Simulation summary

CuGa3P2Se2 in No. 42, temperature: 300 by r²SCAN -> lattice thermal conductivity in its best direction at 300 K by the Boltzmann equation in r2SCAN 15.23 W/(m K), mean lattice thermal conductivity with one isotope of each element at 300 K by the Boltzmann equation in r2SCAN 13.72 W/(m K), share of the heat-carrying phonons' scattering that is by four-phonon collisions at 300 K by the Boltzmann equation in r2SCAN 9.0 %, free path beyond which half of the heat is carried at 300 K by the Boltzmann equation in r2SCAN 144.0 nm, lattice thermal conductivity along a at 300 K by the Boltzmann equation in r2SCAN 15.23 W/(m K), lattice thermal conductivity along b at 300 K by the Boltzmann equation in r2SCAN 13.30 W/(m K)
Co2Ge in No. 62 by r2SCAN+rVV10 -> density 9.40 g/cm³, energy above competing phases 73 meV/atom, cohesive energy 4.68 eV/atom, states at Fermi level 0.56 per eV per atom [experimental value: Co2Ge (hexagonal, P63/mmc): density = 8.91 g/cm³]
RbIF4(1 0 0) slab in No. 140 by r2SCAN+rVV10 -> ionization potential 6.7 eV
Pt in No. 225 by r²SCAN -> formation energy 0.0 eV per atom
Y2Os5P2 in No. 123 by GGA-PBEsol -> net magnetic moment 0.0 μB per atom
NiWO4 in P2/c by r2SCAN+U -> largest atomic moment 1.70 μB, magnetisation 0.00 T, lead of parallel spins over the best other order -8 meV per magnetic atom [experimental value: ordered moment = 2.25 μB (single crystal, for Ni, single-crystal neutron diffraction)]
Cu2CdSiSe2S2 in No. 5 by phonons at Γ and the response to a field (r2SCAN) -> static permittivity, as AMSET was given it 10.3, polar phonon's effective energy 25 meV
ScSbTe3 in No. 62 by HSE06+D3 -> net magnetic moment 0.0 μB per atom
ordered Hf0.5Ti0.5O2 in No. 2 by HSE -> net magnetic moment 0.0 μB per atom
CaGa2P2 in P63/mmc by r²SCAN -> lattice thermal conductivity along a at 300 K by the Boltzmann equation in r2SCAN 10.76 W/(m K), lattice thermal conductivity along b at 300 K by the Boltzmann equation in r2SCAN 10.76 W/(m K), lattice thermal conductivity along c at 300 K by the Boltzmann equation in r2SCAN 7.80 W/(m K), free path beyond which half of the heat is carried at 300 K by the Boltzmann equation in r2SCAN 47.3 nm, mean lattice thermal conductivity with one isotope of each element at 300 K by the Boltzmann equation in r2SCAN 10.02 W/(m K), share of the heat-carrying phonons' scattering that is by four-phonon collisions at 300 K by the Boltzmann equation in r2SCAN 4.8 %
Sm2InH2 in No. 139 by HSE06+D3 -> formation energy -0.8 eV per atom
TiTaMo in No. 107 by r2SCAN+rVV10 -> ratio of the second-greatest to the greatest of the three principal plasma energies 1, share of sunlight that a flat surface absorbs 37 %, transmittance of daylight through a film 10 nm thick 19 %, plasmonic quality −ε1/ε2 at 633 nm 0.02, reflectance at 633 nm 56 %, contrast of the reflectance between polarisations at 633 nm 11 points
ordered ScSe0.2S0.8 in No. 166 by r²SCAN -> phonon-limited resistivity at 300 K along the best direction in r2SCAN 42.94 μΩ cm, ratio of the highest to the lowest resistivity by direction in r2SCAN 1.54, phonon-limited resistivity at 77 K by Ziman's formula in r2SCAN 7.84 μΩ cm, rise of the phonon-limited resistivity with temperature at 300 K in r2SCAN 0.361 % per K, Drude lifetime of the electrons at 300 K in r2SCAN 4.1 fs, plasma energy in r2SCAN 4.94 eV
monoclinic Cu2SiS3 by Boltzmann equation in r2SCAN -> share of the lattice thermal conductivity that is tunnelling between modes at 300 K by the Boltzmann equation in r2SCAN 3.42 %, ratio of the best direction's lattice thermal conductivity to the worst's at 300 K by the Boltzmann equation in r2SCAN 1.20, lattice thermal conductivity in its worst direction at 300 K by the Boltzmann equation in r2SCAN 4.23 W/(m K), mean width of the phonons, as a share of their frequency, at 300 K by the Boltzmann equation in r2SCAN 3.80 %, mean lattice thermal conductivity at 300 K by the Boltzmann equation in r2SCAN 4.54 W/(m K) [experimental value: thermal conductivity = 1.2 W/(m K) (low-temperature allotrope, polycrystal, 298 K)]
NaSrZrSbO6(1 1 0) slab in No. 216 by r²SCAN -> ionization potential 6.6 eV
Al2SnO4 in No. 40 by HSEsol -> volume 14 Å³ per atom
Ag2MgGeSe4 in No. 82 by strained cells' stresses (r2SCAN) -> longitudinal modulus, as AMSET was given it 70 GPa
Cd4BeTe5 in No. 82 by an optimally tuned hybrid (PBE-based, with a spin-orbit correction) -> calculated excess of the least direct gap over the band gap, by the optimally tuned hybrid 0.00 eV
Zn3In2Te6 in No. 5 by r2SCAN+rVV10 -> density 5.71 g/cm³, energy above competing phases 14 meV/atom, cohesive energy 2.79 eV/atom
LuCoO3 perovskite in Pnma, (100) surface, no spin by r²SCAN -> surface energy 1.9 J/m²
MgMn2(PO4)2 in No. 2 by r2SCAN+U -> net magnetic moment 0.0 μB per atom
CeCu2Zn3(10-10) slab in No. 191 by r²SCAN -> surface energy 1.2 J/m²
Cu2CdGeTeS3 in Cm by HSE06 with spin-orbit coupling -> excess of the least direct gap over the band gap by HSE06 with spin-orbit coupling 0.00 eV, narrowing of HSE06's band gap by spin-orbit coupling 0.05 eV
Ga3BO6 in Pnma, (211) surface by r²SCAN -> surface energy 1.3 J/m²
MgHg2Te3 in Cc by HSE -> calculated band gap 1.0 eV
Bi2GeSe4 in No. 160 by r2SCAN+rVV10 -> net magnetic moment 0.0 μB per atom
Pr2TiO5 in No. 62 by HSE (remark: 4f levels left out) -> calculated band gap 5.2 eV
BaMn2(PO4)2 in No. 148 by r2SCAN+U -> bulk modulus 72 GPa
Ca2Cu3AlGe4 in No. 115 by r²SCAN -> phonon-limited resistivity at 300 K along the best direction 9.26 μΩ cm
Sr9Sn3N2 in P-3m1 by Boltzmann equation in the hybrid HSE06 -> share of the lattice thermal conductivity that is tunnelling between modes at 300 K by the Boltzmann equation in HSE06 14.91 %, mean width of the phonons, as a share of their frequency, at 300 K by the Boltzmann equation in HSE06 3.47 %
Ti3AlC2 in P63/mmc by r2SCAN+rVV10, from the optical spectrum -> plasma energy of the free electrons 3.33 eV
Sr2PCl in No. 166 by HSE -> calculated least direct gap 2.32 eV